DFT results

With DFT (LDA), we obtain for Br1 Cl1 O2 V2 (Pmm2) a D(EF) of 0.860 states/eV per atom, a spin polarization near the Fermi level of 100 % and a maximum spin magnetic moment on a single atom of 2.133 μ_B. Calculations on Al2 Ga1 Li3 O6 (C2/m) with MACE-MPA-0 (machine-learned potential) yield a polycrystalline shear modulus in the Voigt-Reuss-Hill approximation of 95.94 GPa, a modulus of elasticity (Hill average) of 237.4 GPa, a maximum phonon frequency at Γ (simulation cell) of 643.6 cm⁻¹, an energy relative to the composition-weighted average of LiAlO₂ and LiGaO₂ in their R3̄m forms of 3.079 meV atom⁻¹, a ν_VRH of 0.237 and a longitudinal wave velocity of the polycrystalline aggregate of 8.473 km/s. Calculations on a neutral Cd vacancy (site 3 of 3) in MgCd3Zn2S6 (P1) (24-atom cell, from the pure elements) with DFT-PBE yield an energy of formation of 3.88 eV. With DFT-r2SCAN, we obtain for a (001) slab of Ag1 Cu1 Sn1 (I4/mmm) (t_film = 12.6 Å) an E_vac − EF of 4.37 eV. Calculations on a neutral monovacancy in t-Te (27-atom host supercell) with DFT-PBEsol yield a maximum atomic displacement in the host lattice of 0.652 Å. With PBE+D3(BJ), we obtain for a neutral tungsten monovacancy (site 3 of 3) in ordered W₀.₇₅Mo₀.₂₅Se₂ (Pmm2) (24-atom host supercell) an average outward movement of the atoms coordinating the defect site of -0.037 Å and a maximum atomic displacement in the host lattice of 0.054 Å. Calculations on Co2 Si1 (Pnma) with DFT-PBE yield a cell parameter a of 4.882 Å, a length of lattice vector b of 3.712 Å and a c-axis length of 7.041 Å. When it is measured, a = 4.918, b = 3.738, c = 7.109 Å (diffraction, on the paper's own axes). Calculations on ordered TaAs₀.₇₅P₀.₂₅ (C2) with DFT-PBE yield an average volume per atom of 17.2 Å^3/atom. Calculations on HfTiH2 (Pm) with SevenNet-l3i5 (machine-learned potential) yield an average volume per atom of 11.4 Å^3/atom. With GFN1-xTB (tight binding), we obtain for Al3 As1 Ga3 P5 (Cm) a polycrystalline shear modulus in the Voigt-Reuss-Hill approximation of 36.09 GPa, a modulus of elasticity (Hill average) of 91.25 GPa, a maximum phonon frequency at Γ (simulation cell) of 395.0 cm⁻¹ and an energy relative to the composition-weighted average of AlGaAs₂ and AlGaP₂ in their Cm forms of -11.36 meV atom⁻¹. Calculations on indium at the cadmium position in sphalerite-type CdSe (1-in-16 replacement) with HSEsol (remark: doubtful) yield a calculated widest gap in the density of states around EF of 0.860 eV and a net μ_spin per cell of 0.998 μ_B. Experimentally, undoped CdSe (sphalerite, F-43m) has a band gap of 1.7 eV (300 K, direct). Calculations on a nanosheet of Cu1 Ga1 I4 (C2/m) (2L) with PBE+D3(BJ) yield a thickness t measured between outermost atomic centres of 10.14 Å and an average spacing between neighboring layers of 6.639 Å. With MACE-MPA-0 (machine-learned potential), we obtain for Cd1 S3 Se3 Zn5 (P3m1) a compression modulus of 57 GPa. With DFT-r2SCAN, we obtain for a neutral zirconium monovacancy in O7 Y2 Zr2 (Fd3̄m) (44-atom supercell, referenced to the pure elements) an energy of formation of 16.79 eV. Calculations on a neutral oxygen monovacancy (6-fold site) in Nb1 O6 Ru1 Sr2 (I4/m) (30-atom host supercell) with DFT-PBE yield an electronic DOS in a window of about ±0.4 eV centered on the Fermi energy of 0.317 states/eV per atom, a spin polarization near the Fermi level of -64.89 %, a net μ_spin per cell of 2.995 μ_B and a maximum spin magnetic moment on a single atom of 1.188 μ_B. With r²SCAN+D4, we obtain for indium at the zinc position (site 5 of 7) in S4 Se2 Te1 Zn7 (R3m) (1-in-21 replacement) a calculated widest gap in the density of states around EF of 0.469 eV and a calculated HOMO-LUMO energy gap ΔEHL of 0.000 eV. With r²SCAN+D3(BJ), we obtain for a neutral Ga interstitial in Ga4Te2SeS (P3m1) (32-atom cell, from the pure elements) (remark: doubtful: it includes the strain energy of another functional's geometry) an energy of formation of 1.64 eV. Calculations on Mo substituting for Nb (site 1 of 5) in TaNb5N6 (Cm) (1 in 15) with DFT-r2SCAN yield a cell parameter a of 12.30 Å, a length of lattice vector b of 2.960 Å, a c-axis length of 7.588 Å, a doped-site bond distance d_avg, averaged over the 6 nearest neighbours of 2.189 Å and a per-atom volume change ΔV/V0 of -0.340 %. With DFT (LDA), we obtain for a neutral vanadium-on-iridium antisite defect in A15 V₃Ir (32-atom host supercell) an electronic DOS in a window of about ±0.4 eV centered on the Fermi energy of 0.833 states/eV per atom. With DFT-PBE, we obtain for fluorine at the oxygen position (4-fold site) in Hf1 O6 Ru1 Sr2 (I4/m) (F doping level: 8.33%) (remark: doubtful: the average over energy may be far from the value at the Fermi level itself, and can even change the other way) an electronic DOS in a window of about ±0.4 eV centered on the Fermi energy of 0.327 states/eV per atom and a spin polarization near the Fermi level of -74.69 %. Calculations on spinel Mg₂SiO₄ with HSE06@PBE yield a calculated widest gap in the density of states around EF of 6.956 eV and a calculated HOMO-LUMO energy gap ΔEHL of 6.956 eV. Experimentally, Mg2SiO4 (forsterite, Pnma) has a band gap of 7.8 eV. With DFT-PBE, we obtain for N substituting for S (site 1 of 5) in Hf2Sn2Se3S5 (P1) (1 in 10) (remark: doubtful) a net μ_spin per cell of 0.260 μ_B and a maximum spin magnetic moment on a single atom of 0.090 μ_B. With DFT-PBE, we obtain for As4 Cd1 Ga4 Se1 (R3m) a heat of formation of -0.38 eV per atom. Calculations on a neutral phosphorus monovacancy in In1 P1 (32-atom host supercell) with DFT-r2SCAN yield an average outward movement of the atoms coordinating the defect site of -0.219 Å and a maximum atomic displacement in the host lattice of 0.219 Å. Calculations on K substituting for Ba in BaAlBO3F2 (P-62c) (1 in 6) with DFT-PBEsol yield a cell parameter a of 4.882 Å, a c-axis length of 9.407 Å, a doped-site bond distance d_avg, averaged over the 12 nearest neighbours of 2.951 Å and a per-atom volume change ΔV/V0 of 0.927 %. With rVV10, we obtain for Ni1 P1 S4 (C2/m) an average volume per atom of 19.5 Å^3/atom. Calculations on a (0001) surface slab of Al1 Ga1 O3 (roughly 9 Å in thickness, outermost Ga sites occupied by Bi) with BLYP yield an E_vac − E_CBM of 1.03 eV. Calculations on a neutral germanium monovacancy (next to 3 Si and 1 Sn) in ordered Sn₀.₁₂₅Ge₀.₆₂₅Si₀.₂₅ (P3m1) (32-atom supercell, referenced to the pure elements) with SCAN yield an energy of formation of 1.62 eV. Calculations on Cu4 Sc3 Y1 (Im3̄m) with WC yield a calculated VBM–CBM gap of 0.00 eV. Calculations on a (100) surface slab of Ge1 N2 O1 Si1 (approximately 10 Å thick, indexed in the ordered unit cell, with As on the outermost N sites) with PBE0@PBE yield an E_vac − E_VBM of 6.21 eV. With DFT-PBE, we obtain for Cd3SeTe2 (P3m1) a cell parameter a of 4.585 Å, a c-axis length of 11.22 Å, a ρ of 5.459 g/cm^3, a mean nearest-neighbour distance of 2.773 Å and a minimum distance between any two atoms of 2.686 Å. Calculations on a (100) slab of Ir2 La1 Si2 (I4/mmm) (t_film = 8.3 Å) with DFT-r2SCAN yield an electronic DOS in a window of about ±0.2 eV centered on the Fermi energy of 0.386 states/eV per atom.